Simulation summary

Crystal  Space group  System  Functional  Theoretical band-gap energy [eV]  experiment
Ti3Al  P63/mmc  +5.4% shear strain between [1-100] and [0001]  PBEsol  0.00  unstrained Ti3Al (P63/mmc): band gap = 0 eV (metallic, no gap)
K2VCl5Br  I4mm  on the lattice of Tl2VCl5Br  HSE06  0.00  -
trigonal Ca2H3Br  P-3m1  uniaxial [0001] strain of -0.8%  DSH  3.27  -
COSe  R3m  on the lattice of COS  rev-vdW-DF2  3.49  -
post-perovskite magnesium metagermanate  Cmcm  (100) plane strained biaxially by +2%  HSE06  4.43  unstrained MgGeO3 (Pbca): optical gap = 5.68 eV (polycrystal, 295 K, diffuse reflectance)
tetragonal Ba4CaO5  I4/m  -  TASK  3.54  -
trigonal TiTa3Si2C6  P3m1  -  HSEsol  0.00  -
rhombohedral CsIO3 (caesium iodate)  R3m  -  mBJ  3.96  band gap = 4.2 eV (powder)
InAlAs2  P3m1  -2% biaxial strain in the (11-20) plane  GW (G₀W₀@r2SCAN)  1.68  -
rhombohedral Li3CuCl4  R3m  -  DD-r2SCANH  5.44  -
Ba6SiGeO2  I-42m  +3% uniaxial strain along [110]  mBEEF  0.37  -
CsLuTe2  P63/mmc  -  CAM-B3LYP+SOC  4.35  -